{"formula": "InGa2UBr8", "sg": "P2/m", "xc": "r2SCAN+rVV10", "magnetization [T]": 0.088}
{"formula": "TiNb3O2Cl7", "sg": "C2/c", "xc": "r2SCAN+U", "magnetization [T]": 0.039}
{"formula": "NiPt", "sg": "Cmmm", "xc": "r²SCAN", "magnetization [T]": 0.52, "spin polarization at the Fermi level [%]": -58, "lab value": "Ni0.5Pt0.5 (alloy, Fm-3m): saturation moment per atom 0.22 μB (average moment per atom)"}
{"formula": "Zr2FeIr", "sg": "Fm-3m", "xc": "r²SCAN", "magnetization [T]": 0.19, "spin polarization at the Fermi level [%]": 72}
{"formula": "NiPtZn", "sg": "Cm", "xc": "r²SCAN", "magnetization [T]": 0.19, "spin polarization at the Fermi level [%]": -42}
{"formula": "La6NiAg2", "sg": "P2_1/c", "xc": "r²SCAN", "magnetization [T]": 0.052, "spin polarization at the Fermi level [%]": -5}
{"formula": "TaFe2", "sg": "Fd-3m", "xc": "r²SCAN", "magnetization [T]": 1.20, "spin polarization at the Fermi level [%]": 41}
{"formula": "PuTa6Cl18", "sg": "R-3", "xc": "r2SCAN+U", "magnetization [T]": 0.070}
{"formula": "La2AuZnGe2", "sg": "Pmm2", "xc": "r²SCAN", "magnetization [T]": 0.023, "spin polarization at the Fermi level [%]": 5}
{"formula": "Fr2RbV3F12", "sg": "R-3", "xc": "r2SCAN+U", "magnetization [T]": 0.22}
{"formula": "KPuSn2Cl8", "sg": "P-1", "xc": "r2SCAN+rVV10", "magnetization [T]": 0.16}
{"formula": "CsCl-type USb", "xc": "r2SCAN+rVV10", "magnetization [T]": 0.67, "spin polarization at the Fermi level [%]": 56}